First-principles data

| Formula | Symmetry | Case | Method | Remark | Result | measured |
|---|---|---|---|---|---|---|
| ZrTe2O8 | - | sheet | HSE06@PBE | - | theoretical bandgap 4.7 eV | - |
| RuCoNi | P3m1 | +1% isotropic strain within the (0001) plane | PBEsol | - | theoretical bandgap 0.0 eV | - |
| Lu₂Ru₂GeSi | Pmn2₁ | - | LAK | doubtful: it includes the strain energy of another functional's geometry | E_f -0.8 eV per atom | - |
| TaNbAsP | Imm2 | uniaxially strained by -1.5% along [100] | PBEsol | - | theoretical bandgap 0.0 eV | - |
| RuCrCN | P6₃mc | under an applied pressure of 7.5 GPa | r2SCAN | - | unit-cell parameter a 2.776 angstrom; unit-cell edge length c 10.72 angstrom; mass per unit volume 8.309 g/cm³; average distance from each atom to its closest neighbor 1.987 angstrom; shortest C–neighbor distance in the first coordination shell 2.049 angstrom; longest C bond length in the first coordination shell 2.113 angstrom | - |
| Hf₃TiO₈ | P-4m2 | under an applied pressure of 16 GPa | GW (G₀W₀@PBE) | - | theoretical E_g^dir 4.098 eV | - |
| BiTe₃ | R3m | - | MACE-MPA-0 (machine-learned potential) | - | mean atomic volume 34 Å³ per atom | - |
| body-centered cubic molybdenum | - | under an applied pressure of 3 GPa | LAK | - | DOS within ~0.2 eV of E_F 0.533 states/eV per atom; average Fermi velocity 8.194 10⁵ m/s; direction-averaged ω_p 8.195 eV; (ρλ)_avg over directions 6.788 10⁻¹⁶ Ω m² | Mo (Im-3m): product of resistivity and mean free path 6.2 10⁻¹⁶ Ω m² (film, 295 K, by Fuchs' model, Fuchs-Sondheimer fit of resistivity against thickness); Mo (Im-3m) at ambient pressure: plasma energy 7.5 eV |
| sodium niobate | Amm2 | - | PBEsol | - | Debye temperature Θ_D from the average sound velocity 474.1 K | - |
| Li6ZnCl8 | Fm-3m | - | MACE-MPA-0 (machine-learned potential) | - | bulk modulus B_0 32 GPa | - |
| zinc silicon nitride | R3m | - | r2SCAN+rVV10 | - | harmonic mean of the directional hole effective masses 0.655 m0 | - |
| InGa₂P₃ | Cc | - | PET-OMAD-S (machine-learned potential) | - | E_f -0.3 eV per atom | - |
| WC-type tantalum arsenide | - | - | PET-OMat-S (machine-learned potential) | - | bulk modulus B_0 168 GPa | - |
| HfZr₂TiSe₈ | P-4m2 | - | MACE-MPA-0 (machine-learned potential) | - | E_f -1.0 eV per atom | - |
| Hf₃ZrS₆Se₂ | Cm | - | MACE-MPA-0+D3(BJ) (machine-learned potential) | - | bulk modulus B_0 39 GPa | - |
| AgMgAuSn | F-43m | - | SCAN | - | mean atomic volume 19 Å³ per atom | - |